DFT results

LDA gives CuCdHgAlS4 [I-4, tetragonal] an atomic volume of 20.6 Å3/atom.
PET-OMat-S (machine-learned potential) gives intermetallic Hf5Fe4Ga [P4/mmm, tetragonal] an atomic volume of 16.1 Å3/atom.
HSE06 gives ScHOSe [P21/m] an atomic volume of 14.3 Å3/atom.
PET-MAD-S 1.6 (machine-learned potential) predicts that intermetallic NbMoW12Al2 [C2/m, monoclinic] has an atomic volume of 15.9 Å3/atom.
In the lab, Fe3Pt (Pm-3m) shows a volume of 12.97 Å³/atom (diffraction). r2SCAN gives intermetallic Fe3Pt [P63/mmc, hexagonal] an atomic volume of 13.1 Å3/atom.
r2SCAN gives SrPb2SnO (strontium lead tin oxide) [P4/mmm, tetragonal] an atomic volume of 25.8 Å3/atom.
r2SCAN+D3(BJ) predicts that Hf2Nb2SeS3Te4 [P1, triclinic] has an atomic volume of 25.2 Å3/atom.
SG4 gives Zr2CoPt [Pmc21] an atomic volume of 17.3 Å3/atom.
optB88-vdW predicts that intermetallic Sr3CaZn2 [P4/mmm, tetragonal] has an atomic volume of 33.0 Å3/atom.
Experimentally, MgGa2 (P63/mmc) has a volume of 19.01 Å³/atom (diffraction). PET-OMat-S (machine-learned potential) predicts that MgGa2 [I4/mmm] has an atomic volume of 19.3 Å3/atom.
PBEsol predicts that intermetallic FeAg4Pd2Cu2 [Cm, monoclinic] has an atomic volume of 14.5 Å3/atom.
r2SCAN gives Cu4CaCdSi2Te8 [Amm2, orthorhombic] an atomic volume of 28.9 Å3/atom.
PBEsol gives Y2AgSe (yttrium silver selenide) [Cmcm, orthorhombic] an atomic volume of 23.6 Å3/atom.
r2SCAN predicts that Hf3Pb [P63/mmc] has an atomic volume of 22.0 Å3/atom.
PBEsol gives CsRbAu2O2 (cesium rubidium gold oxide) [Immm, orthorhombic] an atomic volume of 24.9 Å3/atom.
r2SCAN gives B2 MoW an atomic volume of 15.8 Å3/atom.
PBEsol predicts that Mo3GaB3 (molybdenum gallium boride) [Imm2, orthorhombic] has an atomic volume of 11.2 Å3/atom.
PET-OMat-S (machine-learned potential) predicts that Co8LiZn3Ge4 [I4/mmm] has an atomic volume of 11.9 Å3/atom.
MEAM (force field) predicts that intermetallic Mn3Fe4 [C2/m, monoclinic] has an atomic volume of 12.0 Å3/atom.
PBEsol predicts that Nb8Ru3IrCo12 [R-3m] has an atomic volume of 13.0 Å3/atom.
PBEsol predicts that intermetallic Mn2FePdNi2 [P4mm, tetragonal] has an atomic volume of 12.3 Å3/atom.
r2SCAN gives SrScAgSSe2 [Cmcm, orthorhombic] an atomic volume of 23.1 Å3/atom.
PET-OMAD-S (machine-learned potential) gives intermetallic Ti4Zn2Al3Ga3 [Cm, monoclinic] an atomic volume of 15.1 Å3/atom.
HSE06 predicts that YScO3 (yttrium orthoscandate) [Pmn21, orthorhombic] has an atomic volume of 11.6 Å3/atom.